Computed values

The (11-20) surface of Hg1 Mg1 S3 Zn1 [P3m1] (6.0 Å thick) was studied in HSE06@PBE, where its electron affinity χ equals 3.63 eV. Within PBE+D3(BJ), an atomically thin sheet of beta-gallium selenide [P6₃/mmc] (number of layers: 2) is found to have an ionization energy of 5.50 eV. Experiment gives GaSe (P-6m2) an ionisation energy of 5.4 eV (ultraviolet photoemission in ultrahigh vacuum). Ge7 Si1 [R3] was studied in GGA-PBEsol, where its unit-cell parameter a equals 9.752 Å and its cell length c equals 5.993 Å. Within HSE06@PBE, a neutral S-on-Sn antisite in SnPt2S6 [P-3m1] (36-atom cell) is found to have a calculated largest eigenvalue gap in the neighborhood of the Fermi level of 0.772 eV and a calculated ε(lowest unoccupied) − ε(highest occupied) of 0.772 eV. The (110) surface of rutile-type silica (11.9 Å thick) was studied in HSE06@PBE, where its calculated energy band gap equals 6.07 eV. When bulk SiO2 (P42/mnm) is measured, the optical gap is 8.75 eV (single crystal, 290 K, optical absorption threshold). NbW3Se3S5 [Pm] was studied in PET-OMAD-S (machine-learned potential) (remark: doubtful: it includes the strain energy of another functional's geometry), where its ΔE_f equals -0.69 eV atom⁻¹. The (0001) surface of phenacite-type germanium nitride (4.6 Å thick) was studied in revPBE+D3(BJ) (remark: doubtful: it includes the strain energy of another functional's geometry), where its surface formation energy equals 2.33 J/m². Within GGA-PBEsol, WGeSi [C2/m] is found to have a unit-cell parameter a of 8.636 Å, a length of lattice vector b of 3.256 Å, a cell length c of 6.530 Å, a calculated density of 11.11 g/cm^3, an average nearest-neighbor distance of 2.612 Å and a β (conventional cell) of 112.2 degrees. Au_Ag in Ag1 Mg2 Pd1 [Cmmm] (+1.2% (110) epitaxial strain, dopant fraction 1/8) was studied in GGA-PBE, where its substitution energy equals -0.76 eV. Within Stillinger-Weber (force field), Cd1 Hg3 S1 Se1 Te2 [Cm] is found to have a G_Hill of 18.45 GPa, a Hill Young's modulus E_H of 49.13 GPa, a largest normal-mode wavenumber at the simulation cell's Brillouin-zone center of 327.1 cm-1, an alloy formation enthalpy from the Cmm2 parent compounds CdHg₃Se₂Te₂ and CdHg₃S₂Te₂ of 0.479 meV/atom, a Poisson's ratio ν_H in the Hill approximation of 0.332 and a longitudinal wave velocity of the polycrystalline aggregate of 3.127 km/s. Within RPBE, a sheet of HfSnSe2S2 is found to have a mixing enthalpy ΔH_mix with respect to HfSnSe₄ and HfSnS₄ in the same 2D structure of 3.784 meV/atom. The (11-20) surface of FeTaN2 [P-6m2] (4.4 Å film) was studied in GGA-PBE, where its surface formation energy equals 1.90 J/m². The (10-11) surface of PbSb2O6-type strontium metaantimonate (10.5 Å thick) was studied in GGA-PBEsol, where its surface formation energy equals 0.90 J/m². Within DFT-LDA, Sn substituting for As (6-fold site) in As2S3 [C2/m] (1 in 12) (remark: doubtful: the moment doesn't fit the electron count, so bands are partly filled on this k-mesh) is found to have a calculated largest eigenvalue gap in the neighborhood of the Fermi level of 0.474 eV and a calculated ε(lowest unoccupied) − ε(highest occupied) of 0.000 eV. In the lab, undoped As2S3 (amorphous) shows an optical gap of 2.32 eV (298 K, Tauc gap). Within GGA-PBE, HfZrCN [P3m1] is found to have a density of states within about 0.2 eV of the Fermi energy of 0.308 states/eV per atom and a mean Fermi velocity ⟨v_F⟩ of 5.193 10⁵ m/s. Ge substituting for Al in wurtzite AlAs [P63mc] (1 in 18) was studied in DFT-LDA (remark: doubtful), where its net magnetic moment of the simulation cell (spin only) equals 0.011 μB and its largest single-site spin moment (m_max) equals 0.001 μB.